Calculated properties

Crystal	Symmetry	measured	Method	Remark	Top optical phonon [cm-1]
TaOBr3	P21/m	-	r2SCAN	without LO-TO splitting	427
TiWO5	I-4	-	r2SCAN+U	without LO-TO splitting	1013
copper metaborate CuB2O4	-	-	r2SCAN+U	without LO-TO splitting	1199
GdB3O6	P-1	-	HSE06	without LO-TO splitting	1551
In2Ti2O7	Fd-3m	-	r2SCANh	without LO-TO splitting	827
Ca2ZrTiSi2O10	P-1	-	PBE0	without LO-TO splitting	996
AlBO3	P-62c	-	r2SCAN	without LO-TO splitting	1278
Ba3Zn7O10	Pnnm	-	r2SCAN	without LO-TO splitting	660
Bi13O20	P23	-	r2SCAN	without LO-TO splitting	650
LiTaOF4	P4/n	-	r2SCANh	without LO-TO splitting	678
ZnAlON	Pna21	-	r2SCANh	without LO-TO splitting	822
tetragonal perovskite TiSnO3	P4mm	TiSnO3 (R-3): highest zone-centre phonon 706 cm⁻¹ (powder, 300 K, Raman)	r2SCAN	without LO-TO splitting	808
rhombohedral BaTiO3	R3m	highest zone-centre phonon 522 cm⁻¹ (single crystal, Raman scattering)	r2SCANh	without LO-TO splitting	552
PdUS2	P21/c	-	r2SCAN	without LO-TO splitting	313
ReOsGaAl2Si	C2	-	HSEsol	without LO-TO splitting	466
Hf3ZrO8	Pnnn	-	r2SCAN	without LO-TO splitting	733